Ti3NbN4 in Cmmm, No. 65; PET-OMAD-S (machine-learned potential); shear modulus (Hill average): 148.2 GPa; Young's modulus (Hill average): 375.0 GPa; Poisson's ratio (Hill average): 0.266
Fe2CoNi in Cmcm, No. 63; PET-OMat-S (machine-learned potential); shear modulus (Hill average): 60.48 GPa; Young's modulus (Hill average): 163.1 GPa; Poisson's ratio (Hill average): 0.348; longitudinal speed of sound in a polycrystal: 5.589 km/s; transverse speed of sound in a polycrystal: 2.696 km/s; elastic Debye temperature: 400.4 K
Ag2In2SeS3 in C2, No. 5; SevenNet-0 (machine-learned potential); shear modulus (Hill average): 11.47 GPa; Young's modulus (Hill average): 31.82 GPa; highest zone-centre vibration of the computed cell: 285.0 cm⁻¹; energy of mixing from AgInSe2 and AgInS2 in the I-42d structure: 1.901 meV/atom; Poisson's ratio (Hill average): 0.387; longitudinal speed of sound in a polycrystal: 3.561 km/s
ordered Si0.625Ge0.375 in P-43m, No. 215; MACE-MPA-0 (machine-learned potential); shear modulus (Hill average): 44.24 GPa; Young's modulus (Hill average): 111.5 GPa; energy of mixing from Ge and Si in the Fd-3m structure: 19.78 meV/atom; Poisson's ratio (Hill average): 0.260; Vickers hardness (empirical estimate): 6.681 GPa; longitudinal speed of sound in a polycrystal: 6.259 km/s
KCl in Pm-3m, No. 221; PET-MAD-S 1.6 (machine-learned potential); shear modulus (Hill average): 11.72 GPa; Young's modulus (Hill average): 29.85 GPa; elastic constant C11: 54.07 GPa; elastic constant C12: 5.86 GPa; elastic constant C44: 6.90 GPa; Poisson's ratio (Hill average): 0.273; vs experiment: KCl (Fm-3m): shear modulus 9.6 GPa (polycrystal, 298 K), Young's modulus 24 GPa (298 K, forged single crystal); KCl (cubic, Fm-3m): Poisson's ratio 0.27 (polycrystal, 293 K)
MnFeNi2 in I-4m2; MACE-MPA-0 (machine-learned potential); shear modulus (Hill average): 86.49 GPa; Young's modulus (Hill average): 219.7 GPa; elastic constant C11: 247.8 GPa; elastic constant C12: 146.4 GPa; elastic constant C13: 114.2 GPa; elastic constant C33: 203.6 GPa
Al5BN6 in P-62m; rVV10; shear modulus (Hill average): 47.24 GPa; Young's modulus (Hill average): 121.3 GPa
Si2N2O in Cmc21, No. 36; MACE-MPA-0 (machine-learned potential); shear modulus (Hill average): 93.40 GPa; Young's modulus (Hill average): 225.3 GPa; Poisson's ratio (Hill average): 0.206; longitudinal speed of sound in a polycrystal: 9.620 km/s; transverse speed of sound in a polycrystal: 5.851 km/s; elastic Debye temperature: 836.1 K; vs experiment: shear modulus 100 GPa (ceramic, 99.6% dense), Young's modulus 220 GPa (ceramic, hot-pressed), Poisson's ratio 0.2 (ceramic, extrapolated to zero porosity, MgO additive, ultrasonic phase comparison)
ordered In0.5Ga0.5S in R3m, No. 160; PET-OMAD-S+D3(BJ) (machine-learned potential); shear modulus (Hill average): 20.81 GPa; Young's modulus (Hill average): 52.96 GPa; elastic constant C11: 92.54 GPa; elastic constant C12: 32.83 GPa; elastic constant C13: 18.38 GPa; elastic constant C33: 48.31 GPa
ordered Rb0.75Na0.25F in Pm-3m, No. 221; AM05; shear modulus (Hill average): 14.78 GPa; Young's modulus (Hill average): 37.63 GPa; highest zone-centre vibration of the computed cell: 198.6 cm⁻¹; Poisson's ratio (Hill average): 0.273; longitudinal speed of sound in a polycrystal: 3.641 km/s; transverse speed of sound in a polycrystal: 2.036 km/s
Ba2SrSi6 in P-3m1, No. 164; PET-OMat-S (machine-learned potential); shear modulus (Hill average): 35.58 GPa; Young's modulus (Hill average): 86.85 GPa; elastic constant C11: 109.2 GPa; elastic constant C12: 42.29 GPa; elastic constant C13: 25.88 GPa; elastic constant C33: 73.60 GPa
L12 FeCu3 in Pm-3m, No. 221; PBEsol (remark: not the ground state); shear modulus (Hill average): 36.57 GPa; Young's modulus (Hill average): 102.1 GPa; highest zone-centre vibration of the computed cell: 254.0 cm⁻¹; largest spin moment on one atom: 2.552 μB; Drude plasma energy (mean over directions): 5.173 eV; resistivity times mean free path, ρλ (mean over directions): 8.187 10⁻¹⁶ Ω m²
Sb4SeTe5 in P2/m; MACE-MPA-0+D3(BJ) (machine-learned potential); shear modulus (Hill average): 17.59 GPa; Young's modulus (Hill average): 45.31 GPa; Poisson's ratio (Hill average): 0.288
Li3NbS4 in P-43m; PBE; shear modulus (Hill average): 6.30 GPa; Young's modulus (Hill average): 15.68 GPa; elastic constant C11: 28.24 GPa; elastic constant C12: 1.19 GPa; elastic constant C44: 3.57 GPa; Poisson's ratio (Hill average): 0.244
Hg2ZnSeTe2 in Imm2, No. 44; Stillinger-Weber (force field); shear modulus (Hill average): 17.23 GPa; Young's modulus (Hill average): 46.25 GPa; Poisson's ratio (Hill average): 0.342; longitudinal speed of sound in a polycrystal: 3.109 km/s; transverse speed of sound in a polycrystal: 1.523 km/s; elastic Debye temperature: 164.2 K
FeTeS in P21/c; MACE-MPA-0 (machine-learned potential); shear modulus (Hill average): 57.64 GPa; Young's modulus (Hill average): 143.2 GPa; Poisson's ratio (Hill average): 0.242; longitudinal speed of sound in a polycrystal: 4.843 km/s; transverse speed of sound in a polycrystal: 2.824 km/s; elastic Debye temperature: 366.3 K
Ta2WMo3C3N3 in P31m, No. 157; PET-OMat-S (machine-learned potential); shear modulus (Hill average): 162.7 GPa; Young's modulus (Hill average): 419.2 GPa; elastic constant C11: 552.6 GPa; elastic constant C12: 243.5 GPa; elastic constant C13: 201.8 GPa; elastic constant C33: 570.9 GPa
Co4NiPt2Cu5 in Pmm2; EAM (force field); shear modulus (Hill average): 55.55 GPa; Young's modulus (Hill average): 149.6 GPa; highest zone-centre vibration of the computed cell: 293.0 cm⁻¹; energy of mixing from Co4Ni3Cu5 and Co4Pt3Cu5 in the Pmm2 structure: -16.98 meV/atom; Poisson's ratio (Hill average): 0.346; longitudinal speed of sound in a polycrystal: 4.455 km/s
Al5GaAs6 in P31m, No. 157; PET-MAD-S 1.6 (machine-learned potential); shear modulus (Hill average): 39.58 GPa; Young's modulus (Hill average): 99.51 GPa; energy of mixing from GaAs and AlAs in the P63mc structure: 1.533 meV/atom
GaAl4As4P in I-4, No. 82; SevenNet-l3i5+D3(BJ) (machine-learned potential); shear modulus (Hill average): 31.22 GPa; Young's modulus (Hill average): 82.54 GPa; elastic constant C11: 111.8 GPa; elastic constant C12: 55.76 GPa; elastic constant C13: 64.44 GPa; elastic constant C33: 102.8 GPa
PbSbAsO6 in P312, No. 149; SevenNet-l3i5 (machine-learned potential); shear modulus (Hill average): 44.89 GPa; Young's modulus (Hill average): 117.0 GPa; highest zone-centre vibration of the computed cell: 656.0 cm⁻¹; energy of mixing from PbAs2O6 and PbSb2O6 in the P-31m structure: 12.78 meV/atom; Poisson's ratio (Hill average): 0.303; longitudinal speed of sound in a polycrystal: 4.960 km/s
Mn3Co3As2P in P-6, No. 174; MACE-MPA-0 (machine-learned potential); shear modulus (Hill average): 64.49 GPa; Young's modulus (Hill average): 167.4 GPa; highest zone-centre vibration of the computed cell: 373.6 cm⁻¹; energy of mixing from MnCoP and MnCoAs in the P-62m structure: 8.859 meV/atom
FeTi in Pm-3m; EAM (force field); shear modulus (Hill average): 55.60 GPa; Young's modulus (Hill average): 147.4 GPa; elastic constant C11: 175.2 GPa; elastic constant C12: 124.0 GPa; elastic constant C44: 92.83 GPa; Poisson's ratio (Hill average): 0.326; vs experiment: C11 310 GPa (B2 (CsCl type), ultrasonic resonance and velocity), C12 86 GPa (B2 (CsCl type), ultrasonic resonance and velocity), C44 74.9 GPa (B2 (CsCl type), ultrasonic resonance and velocity)
brucite H2MgO2 in P-3m1; MACE-MPA-0+D3(BJ) (machine-learned potential); shear modulus (Hill average): 47.57 GPa; Young's modulus (Hill average): 115.2 GPa; elastic constant C11: 178.4 GPa; elastic constant C12: 54.30 GPa; elastic constant C13: 18.35 GPa; elastic constant C33: 96.66 GPa; vs experiment: shear modulus 33.4 GPa (Brillouin elastic constants), C11 156.7 GPa (brucite, trigonal, single crystal, 300 K, Brillouin scattering), C12 44.4 GPa (brucite (CdI2-type, trigonal), single crystal, 300 K, Brillouin spectroscopy), C13 12 GPa (brucite, trigonal, single crystal, 300 K, Brillouin scattering), C33 46.3 GPa (brucite, trigonal, single crystal, 300 K, Brillouin scattering)